{"formula": "V₂CuNaO₆", "sg": "#15", "xc": "DFT (r2SCAN)", "highest spin magnetic moment among all atomic sites [Bohr magnetons]": 0.000}
{"formula": "Zn₂As₂O₇ (zinc pyroarsenate)", "sg": "#12", "case": "[010] axis strained uniaxially by +1%", "xc": "DFT (r2SCAN)", "average volume per atom [Å^3/atom]": 12.0, "observed": "unstrained Zn2As2O7 (C2/c): volume 12.13 Å³/atom (240 K, diffraction)"}
{"formula": "ordered Sn₀.₅Si₀.₅F₄", "case": "2D sheet", "xc": "HSEsol", "E_vac − E_VBM [eV]": 12.44}
{"formula": "BiSrS₂F", "case": "2D sheet", "xc": "DFT (LDA)", "electron band mass [mₑ]": 0.09}
{"formula": "AuCu2I3", "sg": "P3m1", "case": "+1.2% uniaxial strain along [11-20]", "xc": "GLLB-SC", "directionally averaged hole effective mass (harmonic mean) [mₑ]": 0.447}
{"formula": "Cd₂SeSO₈", "sg": "#38", "case": "under biaxial strain of +1.6% in the (001) plane", "xc": "CHGNet 0.3.0+D3(BJ) (machine-learned potential)", "average volume per atom [Å^3/atom]": 13.9}
{"formula": "moissanite-6H (silicon carbide)", "case": "initial structure: P63mc, variant 2", "xc": "Tersoff (force field)", "average volume per atom [Å^3/atom]": 10.4, "observed": "volume 10.36 Å³/atom (6-layer polytype, diffraction)"}
{"formula": "CoNa₃O₃", "sg": "#217", "case": "[001] axis strained uniaxially by -0.75%", "xc": "SevenNet-l3i5 (machine-learned potential)", "energy difference ΔE with respect to the unstrained lattice [meV/atom]": 0.138, "axial stress under uniaxial loading (tensile positive) [GPa]": -0.374}